DFT results

| compound | symmetry | case | theory | result | experimental value |
|---|---|---|---|---|---|
| ordered Cd1.5Zn0.5SnO3 | C2, #5 | - | r²SCAN | lowest optical-branch frequency at the BZ center (negative for an imaginary mode) -86.62 cm^-1 | - |
| CdZn3S4 | Amm2 | - | r²SCAN | calculated minimum direct band gap 2.334 eV | Cd0.25Zn0.75S (alloy, P63mc): band gap = 3.2 eV (film, optical absorption) |
| As4 Cs1 Mg3 Rb1 Si1 | P2, #3 | - | r²SCAN | V/N 28 Å³ per atom | - |
| Ba3 O2 P2 Te6 | P-3m1, #164 | - | r²SCAN | formation energy per atom -1.4 eV atom⁻¹ | - |
| Mg1 Na2 Se4 Zr1 | P2/m, #10 | +1% (010) biaxial strain, out-of-plane dimension fixed | r²SCAN | average nearest-neighbor distance ⟨dNN⟩ 2.784 angstrom; min. Se–1NN distance 2.700 angstrom; longest Se–neighbour distance in the first coordination sphere 3.063 angstrom | - |
| Ag2 Ba1 Ni3 | P6/mmm, #191 | - | r²SCAN | density 8.247 g/cm3; average nearest-neighbor distance ⟨dNN⟩ 2.706 angstrom; unit-cell edge length a 5.396 angstrom; lattice constant c 4.225 angstrom; mean distance between the nickel site and the 8 closest atoms 2.661 angstrom | - |
| Fr2CsI3Cl6 | C2/m | - | MS0 | calculated band gap 2.9 eV | - |
| Bi1 Br2 Sb1 Te2 | Pm, #6 | - | r²SCAN+D3(BJ) | me* 0.20 m0 | - |